Simulation summary

1. ScIr₂Ga₄ in R3̄m, No. 166: HSE calculated band gap 0.0 eV
2. AgHgF₅ in Immm, No. 71: WC calculated band gap 0.0 eV
3. L10 FeNi in P4/mmm, No. 123, at 8 GPa: WC calculated band gap 0.0 eV
4. lanthanum chromium oxide in R3̄c, No. 167: r²SCAN calculated band gap 2.4 eV; vs observed: LaCrO3 (Pnma): band gap = 3.21 eV (powder)
5. cobalt monogermanide in P6/mmm, No. 191: AM05 calculated band gap 0.0 eV; vs observed: CoGe (P213): band gap = 0 eV (metallic, no gap)
6. RbAgSiBr₆ in P312, No. 149: r²SCAN calculated band gap 1.9 eV
7. Cu3N in Pm-3m, +1.6% biaxial strain in the (110) plane, other dimensions held: HSE calculated band gap 1.0 eV; vs observed: unstrained Cu3N (Pm-3m): band gap = 1.75 eV
8. Zr₂InN in P6₃/mmc, No. 194, +1% uniaxial strain along [0001]: WC calculated band gap 0.0 eV